NaGaH4 (F-43m); PBEsol+D3(BJ); average volume per atom: 12.0 Å^3/atom [measured: NaGaH4 (Cmcm): volume = 13.32 Å³/atom (diffraction)]
AgZnAlSe3 (Cm); PBEsol; average volume per atom: 23.5 Å^3/atom
WMoGe4 (Cmmm); SevenNet-0 (machine-learned potential); average volume per atom: 15.5 Å^3/atom
Ta2WNb (F-43m); LDA; average volume per atom: 16.5 Å^3/atom
Cd3Se2Te (P3m1), under biaxial strain of +1.5% in the (0001) plane; PBEsol; average volume per atom: 30.6 Å^3/atom
Ni2GeO4 (Fd-3m), -1% biaxial strain in the (001) plane; rigid-ion Morse (force field); average volume per atom: 10.0 Å^3/atom
Hg3ZnSe3Te (Pm); r2SCAN+SOC; average volume per atom: 29.0 Å^3/atom
Be2Zn2TeSe3 (Pm), under biaxial strain of -2% in the (100) plane; optB88-vdW; average volume per atom: 21.0 Å^3/atom
LiAgZnBr4 (I-4); r2SCANh; average volume per atom: 28.4 Å^3/atom
MgAs2S6 (C2/m); MACE-MPA-0 (machine-learned potential); average volume per atom: 23.3 Å^3/atom
Sr2CrO2Cl2 (I4/mmm); r2SCAN+rVV10 (remark: not the ground state); average volume per atom: 17.9 Å^3/atom
Y2CrN (C2/m); HSE06; average volume per atom: 20.8 Å^3/atom
RhCuAl (P-3m1); SevenNet-0 (machine-learned potential); average volume per atom: 13.2 Å^3/atom
YSF (P-6m2); LDA; average volume per atom: 15.8 Å^3/atom [measured: YSF (P63/mmc): volume = 19.88 Å³/atom (diffraction)]
Cs2Nb2TeSSe4 (P1); PBEsol; average volume per atom: 32.5 Å^3/atom
In5AlN6 (Cmmm); r2SCAN+D3(BJ)-ATM; average volume per atom: 11.9 Å^3/atom